DFT results

DFT (r2SCAN) run on AuCu2Ca2 (space group C2/m, no. 12) finished: theoretical Eg^SOC = 0.00 eV
DFT (r2SCAN) run on In4Au2Mg5 (space group Pbam, no. 55) finished: theoretical Eg^SOC = 0.00 eV
DFT (r2SCAN) run on Mg4AuSn (space group Pnma) finished: theoretical Eg^SOC = 0.00 eV
hybrid DFT (HSE06) run on AgAuTe4 (space group P2/c) finished: theoretical Eg^SOC = 0.00 eV; vs experiment: band gap 0 eV (metallic, no gap)
DFT (r2SCAN) run on Mg2Au3Al2 (space group C2/m) finished: theoretical Eg^SOC = 0.00 eV
hybrid DFT (HSE06) run on U3SrRb4O12 (space group Im-3m, no. 229) finished: theoretical Eg^SOC = 3.15 eV
DFT (r2SCAN) run on Ir2Rh9Cr (space group P4/mmm, no. 123) finished: theoretical Eg^SOC = 0.00 eV
DFT (r2SCAN) run on VPtGa (space group P21/m) finished: theoretical Eg^SOC = 0.00 eV
DFT (r2SCAN) run on Al2AuPd6 (space group Fmmm, no. 69) finished: theoretical Eg^SOC = 0.00 eV
hybrid DFT (HSE06) run on Au4CaAs2 (space group R-3m, no. 166) finished: theoretical Eg^SOC = 0.00 eV
r²SCAN+rVV10 run on YBaTe2 (space group R-3m, no. 166) finished: theoretical Eg^SOC = 0.00 eV
r²SCAN+U+rVV10 run on SnMn3Cs4Cl12 (space group Im-3m, no. 229) finished: theoretical Eg^SOC = 3.04 eV
hybrid DFT (HSE06) run on ScLa3Rb4Se8 (space group R-3m, no. 166) finished: theoretical Eg^SOC = 2.53 eV
DFT (r2SCAN) run on ordered Mg0.5Zn0.5Au2Al (space group R-3m, no. 166) finished: theoretical Eg^SOC = 0.00 eV
DFT (r2SCAN) run on TiTe (space group P63/mmc, no. 194) finished: theoretical Eg^SOC = 0.00 eV
DFT (r2SCAN) run on FeV3Hf2 (space group P63/mmc, no. 194) finished: theoretical Eg^SOC = 0.00 eV
DFT (r2SCAN) run on Ca3Au5Zn6 (space group Pmmn) finished: theoretical Eg^SOC = 0.00 eV
DFT (r2SCAN) run on Ru5Ta4Ge (space group P4/mmm, no. 123) finished: theoretical Eg^SOC = 0.00 eV
DFT (r2SCAN) run on AlAu7Ag4 (space group P-3m1, no. 164) finished: theoretical Eg^SOC = 0.00 eV
DFT (r2SCAN) run on HfMgSc2As4 (space group P2/m, no. 10) finished: theoretical Eg^SOC = 0.00 eV
hybrid DFT (HSE06) run on ordered ZnSe0.875S0.125 (space group F-43m, no. 216) finished: theoretical Eg^SOC = 2.34 eV
DFT (r2SCAN) run on IrTiO4 (space group Cmmm, no. 65) finished: theoretical Eg^SOC = 0.00 eV
DFT (r2SCAN) run on Lu3CmS6 (space group P21/m) finished: theoretical Eg^SOC = 1.38 eV
DFT (r2SCAN) run on Ca3Cd2Tl (space group Cmmm) finished: theoretical Eg^SOC = 0.00 eV